Crystal  Space group  System  experiment  Functional  Remark  Result
SnTe  Pnma  -  -  r2SCAN, for the best-conducting or the mean polarisation  -  photon energy at which the imaginary part of the interband dielectric function reaches 1 (highest-conductivity polarization or polarization average) 0.76 eV
cubic perovskite caesium cadmium fluoride  -  gap: HSE06, wavelength: 589, thickness: 500  -  r2SCAN with independent particles and HSE06's gap, where absorption reaches 1 per μm  by direct transitions alone, 1.30 eV above the indirect gap  E(α = 1 μm⁻¹) 6.71 eV
Mg$_2$Pt$_3$O$_8$  P6$_3$mc  -  -  r²SCAN  -  mean atomic volume 11.4 A^3/atom
Ho$_2$CuSb$_4$  Pccm  -  -  r2SCAN+rVV10  -  density ρ 8.55 g/cc; E$_{compound}$ − E$_{competing}$ phases 17 meV atom⁻¹; density of states at the Fermi energy 0.36 per eV per atom
Tl4V2O7  R-3m  -  -  r2SCAN+rVV10  or more  largest principal value of the conduction-band effective mass tensor 50 m_e
CsNaTiSe3  Cmcm  -  -  r2SCAN+rVV10  -  calculated E$_{gap}$ 1.20 eV
K$_2$BeSnSb$_2$  Pm  -  -  r²SCAN  -  mean atomic volume 32.7 A^3/atom
ThRhBi  P6$_3$mc  -  -  HSE06  -  calculated smallest direct band-gap energy E$_g$,dir 0.25 eV
InTeI  P3m1  -  -  r2SCAN+rVV10  -  conduction-band density of states effective mass 0.18 m_e; electron effective mass in the lightest direction 0.16 m_e; largest principal value of the conduction-band effective mass tensor 0.25 m_e; splitting between the lowest and next conduction bands at the conduction band minimum 3.08 eV; density of states effective mass of holes m$_{dh}$ 2.93 m_e; hole effective mass in the lightest direction 1.59 m_e
Sr$_3$Ru(CN)$_4$  P$\bar{1}$  -  -  r2SCAN+rVV10  -  calculated E$_{gap}$ 0.44 eV
Zn3ScGaO6  R3m  -  -  r²SCAN  -  net magnetic moment μ 0.00 Bohr magnetons per atom
SrGe$_3$  Pm$\bar{3}$m  wavelength: 532, thickness: 10  -  PBEsol  -  smallest principal value of ħω_p 4.95 eV; E$_p$,mid/E$_p$,max of the three principal plasma energies 1; power reflection coefficient at 532 nm 83 %; quasi-static Q$_{LSPR}$ (−ε$_1$/ε$_2$) at 532 nm 1.79; perceptual lightness L* 93; a* (CIE 1976 L*a*b*) -1
NaHgBS3  P-6c2  -  -  r2SCAN+rVV10  -  mean atomic volume 22.1 A^3/atom
anti-Ruddlesden–Popper Ba$_4$As$_2$O  -  -  -  G0W0 from r2SCAN (with r2SCAN's spin-orbit coupling added)  -  calculated lowest direct G₀W₀ quasiparticle gap including SOC 1.54 eV; calculated offset of the smallest direct gap above the band gap in G0W0 with SOC 0.00 eV
Y$_2$H$_2$O  P$\bar{3}$m1  -  -  r²SCAN  -  net magnetic moment μ 0.00 Bohr magnetons per atom
Rb$_2$Zn$_3$Te$_2$Se$_2$  C2  -  -  HSE06  -  net magnetic moment μ 0.00 Bohr magnetons per atom
Swarts reagent (SbF$_3$)  P2$_1$2$_1$2$_1$  -  SbF3 (Ama2): volume 16.76 Å³/atom (diffraction)  r2SCAN+rVV10  -  mean atomic volume 15.4 A^3/atom
RbInBr2F2  P4/mmm  -  -  r²SCAN  -  density ρ 4.18 g/cc
monoclinic ferroelectric tin hexathiohypodiphosphate  -  -  -  r2SCAN+rVV10, an upper bound  -  stabilisation energy of the polar phase relative to the non-polar reference 3.5 meV atom⁻¹; energy barrier for polarization reversal 7.1 meV atom⁻¹
CaMgAg$_5$  I$\bar{4}$m2  -  -  PBEsol  -  ratio of the resistivity along the least conductive direction to that along the most conductive 1.01; electrical resistivity due to phonon scattering at room temperature along the least resistive direction 6.91 uOhm cm; ρ(300 K) for 8 nm × 8 nm wire 23.1 uOhm cm
CuInCl4  I-4  -  -  DD-RSH-CAM with spin-orbit coupling  -  calculated E$_{gap}$ 5.04 eV
SrIrGe$_3$  I4mm  -  -  phonons alone in r2SCAN, at 300 K  -  r2SCAN electron mean free path at room temperature 8.0 nm
Tl2BaTe2  P-3m1  element: Ba  -  r2SCAN+rVV10, harmonic  -  r2SCAN+vdW frequency of the lowest optical mode at Γ (imaginary modes shown as negative) 35 cm⁻¹; maximum Γ-point phonon frequency ω$_{max}$ (r²SCAN, no non-analytic term correction) 112 cm⁻¹; min. cell-doubling phonon freq. (r2SCAN, imaginary as negative) 13 cm⁻¹; most negative vibrational frequency with the r2SCAN meta-GGA (0 if all frequencies are real) 0 cm⁻¹; maximum phonon wavenumber at the r2SCAN level 137 cm⁻¹; mean phonon wavenumber at the r²SCAN level 68 cm⁻¹
calcium chromate(VI) (CaCrO$_4$)  I4$_1$/amd  temperature: 300  -  Boltzmann equation in PET-MAD, on a structure that the potential relaxed and DFT didn't  -  average lattice thermal conductivity at room temperature from the Boltzmann transport equation with a machine-learned potential 4.95 W/(m·K); lattice thermal conductivity along the most conductive direction at room temperature from the Boltzmann transport equation with a machine-learned potential 6.66 W/(m·K); lattice thermal conductivity along the least conductive direction at room temperature (BTE, machine-learned potential) 4.10 W/(m·K); anisotropy factor κ$_{lat}$(max)/κ$_{lat}$(min) at room temperature from the BTE with MLIP force constants 1.63; mean lattice contribution to the thermal conductivity at room temperature with all elements monoisotopic (Boltzmann equation, machine-learnt potential) 4.98 W/(m·K); mean relative phonon linewidth at room temperature (BTE, machine-learning potential) 2.8 %